Calculated properties

| formula | space group | expt. | method | result |
|---|---|---|---|---|
| MgHg | Pm-3m | - | phonons alone in PBEsol, at 300 K | electron MFP at room temperature 12.7 nm |
| rhombohedral Cr2Se3 | R-3 | ordered moment = 2.6 μB (for Cr, 6.5 K, quoted from the magnetic structure study of Adachi et al.) | r²SCAN | max. atomic moment 3.03 Bohr magnetons; magnetization 0.68 T; absolute value of the spin polarization at E_F 100 %; FM stabilisation energy against the most favourable competing order 14.8 meV per magnetic atom |
| Hg₂ZnBr₆ | No. 21 | - | r2SCAN+rVV10 | net magnetic moment μ 0.00 μ_B/atom |
| Zr₃Al₂C₄ | No. 166 | - | r2SCAN+rVV10 | net magnetic moment μ 0.00 μ_B/atom |
| Pt5HgSi | P4/mmm | - | r2SCAN with the coupling to phonons | linear specific heat coefficient at the r2SCAN level 16.22 mJ/(mol K²) |
| MgTiF6 | Fm-3m | - | r²SCAN | net magnetic moment μ 0.00 μ_B/atom |
| Li₂IrH₂ | No. 139 | - | r²SCAN | calculated density 7.69 g/cm³; ΔE vs. competing phases 88 meV per atom; Fermi-level density of states 0.21 per eV per atom |
| Ruddlesden–Popper Ba₃Sn₂O₇ | - | - | r²SCAN | high-frequency relative permittivity 4.12; lowest zone-centre optical mode frequency 73 cm-1; highest zone-centre phonon wavenumber with the longitudinal-optical (LO) correction 687 cm-1; mean wavenumber of the polar vibrational modes 172 cm-1 |